First-principles data

Our DFT code (PBEsol) gives Si: the Si(001) surface with 3 O and 2 Si added, structure 21d0ca a net change in energy since the start of -2.82 eV.

r²SCAN+rVV10 gives the (0001) surface of PIBr4 in R-3m an ionization energy (IE) calculated with a semilocal XC functional of 6.31 eV and an electron affinity (semilocal DFT) of 4.93 eV.

r²SCAN+rVV10 gives Y$_{3}$H$_{5}$Se in P4/nmm, no. 129 a crystal density of 4.83 g/cm^3, an E$_{compound}$ − E$_{competing}$ phases of 40 meV per atom, a cohesive energy E$_{c}$ of 4.12 eV atom⁻¹ and a Fermi-level density of states of 0.14 per eV per atom.

r²SCAN gives β-SrAl$_{2}$O$_{4}$ in P6$_{3}$22, no. 182 a formation energy from the elements of -3.28 eV atom⁻¹. Experiment gives SrAl2O4 (SOL-A) a formation enthalpy of -559.4 kcal/mol (298 K).

r²SCAN+rVV10 gives PbSi$_{2}$O$_{6}$ in P-31m, no. 162 a magnetic moment of 0.00 μB/atom.

HSE gives witherite (BaCO$_{3}$) a calculated smallest direct gap of 6.28 eV.

r²SCAN+U gives Sr$_{6}$Ni$_{4}$Ga$_{2}$O$_{17}$ in P-6m2, no. 187 (no spin) a crystal density of 5.22 g/cm^3.

r²SCAN gives La$_{2}$NiCu in Fm-3m, no. 225 an average volume per atom of 23.1 A^3/atom.

the learned potential PET-MAD gives Al2(CN2)3 in C2/m a MLIP energy of the lowest competing structure found relative to the crystal (both relaxed with the same MLIP) of 80 meV per atom.

r²SCAN predicts that a Na$_{2}$MgF$_{4}$(101) slab in I4/mmm, no. 139 (another cut) (remark: perhaps lowered by a distortion) has an E$_{surf}$ of 1.11 J m⁻².

HSE06+D3 gives HgGa$_{2}$S$_{4}$ in I-4, no. 82 an average volume per atom of 21.8 A^3/atom. When it is measured, the volume is 22.21 Å³/atom (diffraction).

Our DFT code (PBEsol) gives GaN: GaN with 1 In, 2 N and 1 Si added, and 2 Ga removed, in charge state +1, structure 496e34 a net change in energy since the start of -0.29 eV.

r²SCAN+rVV10 gives a La$_{2}$Rh$_{3}$Ga(10-14) slab in R-3m, no. 166 an E$_{vac}$ − E$_{F}$ of 3.13 eV.

r²SCAN+rVV10 gives BaPt in P6$_{3}$/mmc, no. 194 a crystal density of 9.24 g/cm^3, an E$_{compound}$ − E$_{competing}$ phases of -31 meV per atom, a cohesive energy E$_{c}$ of 5.03 eV atom⁻¹ and a Fermi-level density of states of 0.24 per eV per atom.

r²SCAN, against HSE06's band edges predicts that Y at the Th position (YTh) in Th$_{21}$As$_{4}$O$_{36}$ in P-6, no. 174 has a donor transition level below the conduction band minimum of 0.73 eV, an E$_{A}$ − E$_{V}$ of 0.94 eV and a deepest defect transition level, from the nearer of the VBM and CBM of 0.73 eV.

HSE (25% exact exchange in Si, 33% in Ge) predicts that Ga-doped Si (10^19.85 cm⁻³) grown at 1200 °C has an acceptor ionisation energy of 0.0513 eV.

r²SCAN, averaged at 300 K gives TlGeCl$_{2}$F in P2$_{1}$/m, no. 11 an avg. m$_{h}$* of 2.33 m_e.

VASP (PBE) gives InP/GaInAs$_{2}$ (ε = +0.5%, cation-first stacking, Se–Zn pairs) (remark: positive if it keeps its carrier in the second material) a ΔE$_{v}$ of -0.139 eV and a conduction band offset (CBO) of 0.973 eV.

RPBE harmonic vibrations gives the Rh(111) surface under −2% strain at 220 °C a ν_C–O (on-top CO) of 2032 1/cm.

r²SCAN+rVV10 gives Cs$_{6}$Pb$_{2}$O$_{5}$ in C2/m, no. 12 a magnetic moment of 0.00 μB/atom.

VASP (PBEsol) gives WS$_{2}$–MoS$_{2}$ alloy (30% MoS$_{2}$) doped with Nb to 10^16.2 cm⁻³, grown at 900 °C, anion share 1 and a hydrogen partial pressure of 10^−4 bar, with a post-growth anneal at 550 °C (remark: hydrogen from H2 or its compound with the anion, whichever gives it the lower chemical potential) a log₁₀(p/cm⁻³) of 16.14 and a dopant supersaturation of -1.65 eV.

HSE06 trap levels in multiphonon rate equations with Poisson's equation gives threefold-coordinated F in 4.6 nm HfO$_{2}$ on 1.6 nm SiO$_{2}$ with a +0.2 V dipole a log10 ΔV$_{T}$ [mV] of -0.0830.

r²SCAN predicts that KAlF4 in P4/mbm has a formation energy from the elements of -3.65 eV atom⁻¹.

GGA-PBE gives Sr$_{2}$YO$_{2}$(AsO$_{4}$) in Cmc2$_{1}$, no. 36 a formation energy from the elements of -2.61 eV atom⁻¹.